* In2GeSiO7 (Cm), substitutional Hg on the In site, 1 of 8 replaced: PBE unit-cell edge length a 6.794 Å, cell parameter along the b axis 8.880 Å, length of lattice vector c 4.888 Å, mean distance between the dopant and its 6 nearest neighbours 2.366 Å, lattice volume change on a per-atom basis 1.125 %
* Ti (P6/mmm): PBE unit-cell edge length a 4.580 Å, length of lattice vector c 2.832 Å, mass per unit volume 4.636 g/cm^3, mean nearest-neighbor separation 2.707 Å, minimum interatomic distance 2.644 Å [experiment: a = 4.625, c = 2.813 Å (ω); Ti (α (hcp), P63/mmc): density 4.54 g/cm³ (293 K)]
* ilmenite KSbO3: PBE unit-cell edge length a 5.480 Å, length of lattice vector c 18.59 Å [experiment: a = 5.361, c = 18.211 Å (diffraction)]
* AlGa2P3 (P3m1), substitutional Si on the Ga site (site 2 of 2), Si doping level: 25%: PBEsol unit-cell edge length a 3.875 Å, length of lattice vector c 9.196 Å, mean distance between the dopant and its 4 nearest neighbours 2.285 Å, lattice volume change on a per-atom basis -1.385 %